Calculated properties

compound & symmetry & system & method & remark & result & measured \\
\hline
TaWMoSi6 & Cm & +1.5% shear deformation between [100] and [010] & DFT-LDA & - & density of states within about 0.2 eV of the Fermi level 0.244 states/eV per atom; energy relative to the unstrained cell 2.024 meV/atom; shear stress 3.210 GPa & - \\
CaAlSiH & P3m1 & - & optB88-vdW & - & volume 17.4 Å³/atom & - \\
SrPbTi2O6 & P4mm & at 5 gigapascals & r²SCAN & - & calculated band gap 1.91 eV & Pb0.5Sr0.5TiO3 (alloy): optical gap = 3.55 eV (film) \\
Ni2Al5 & I4/mmm & under uniaxial strain of +2.4% in the [110] direction, other dimensions fixed & DFT-LDA & - & calculated band gap 0.00 eV & - \\
PbZrO3 & P4mm & - & GGA-PBEsol & doubtful & density 7.977 g/cm³; lattice constant c 4.254 Å & PbZrO3 (Pbam): density = 8.3 g/cm³ \\
ZrPbTe4 & Cmc2_1 & using the ZrGeTe4 cell parameters & PBE+D3(BJ) & - & calculated band gap 0.00 eV & - \\
L12 MgAg3 & Pm-3m & +0.5% biaxial strain in the (001) plane & WC & - & calculated band gap 0.00 eV & - \\
Cs2IrCl6 & Fm-3m & - & HSE & - & calculated band gap 0.00 eV & - \\
InBi & Fm-3m & - & GGA-PBE & - & volume 31.7 Å³/atom & InBi (P4/nmm): volume = 29.88 Å³/atom (diffraction) \\
GaSbSe3 & - & sheet, +1% biaxial strain in its plane & PET-OMAD-S (machine-learned potential) & - & energy relative to the unstrained cell 1.601 meV/atom; mean in-plane stress, positive in tension 1.222 N/m & - \\
Ba2TiMoO6 & P4/mmm & - & PET-MAD-S 1.6 (machine-learned potential) & without LO-TO splitting & highest zone-center phonon frequency 531 cm-1 & - \\
ReMn3Ru2Si3 & Amm2 & - & GGA-PBE & - & volume 13.5 Å³/atom & - \\
ScGaO3 & R32 & - & DFT-LDA & doubtful: it includes the strain energy of another functional's geometry & formation energy -2.98 eV/atom & - \\
CuPbAl2S5 & P3m1 & - & SevenNet-0 (machine-learned potential) & doubtful: it includes the strain energy of another functional's geometry & formation energy -0.61 eV/atom & - \\
RhCo6Ni5 & P3m1 & +1.6% [0001] uniaxial strain & GGA-PBE & - & mean transverse strain -0.356 % & - \\
MoP & I4_1md & - & PET-MAD-S 1.6 (machine-learned potential) & - & volume 14.5 Å³/atom & MoP (P-6m2): volume = 14.35 Å³/atom (diffraction) \\
B3NPAs & P3m1 & - & DFT-LDA & doubtful: the gap is so narrow that the bands may be crossed or inverted & calculated smallest direct gap 0.090 eV & - \\
orthorhombic PdSn & - & (100) in-plane biaxial strain of +1% & LAK & - & density of states within about 0.2 eV of the Fermi level 0.231 states/eV per atom & - \\
ScGe2SbS5 & - & freestanding sheet, under an in-plane biaxial strain of +0.5% & GGA-PBE & doubtful: the k-points may have missed a band edge, or a crossing of bands & mean electron effective mass 1.36 m_e & - \\
Fe6PtGe & P4/mmm & -0.8% [001] uniaxial strain & SevenNet-l3i5 (machine-learned potential) & doubtful: it relaxed to a cell whose proportions differ from the given one's by over 8% & energy relative to the unstrained cell 0.130 meV/atom; uniaxial stress, positive in tension -0.383 GPa & - \\
HfZrIr6B & P4mm & - & SevenNet-0 (machine-learned potential) & - & lowest optical phonon at the zone centre (negative if imaginary) 53.85 cm⁻¹ & - \\
FeTi2CSn & P4/mmm & - & GGA-PBE & not the ground state & volume 14.2 Å³/atom & - \\
ZnSnO2 & P4mm & - & revPBE+D3(BJ) & doubtful & hole mass (harmonic mean over directions) 1.138 m_e & - \\
Co6FeNi7 & P4/mmm & - & PET-OMat-S (machine-learned potential) & - & formation energy 0.11 eV/atom & - \\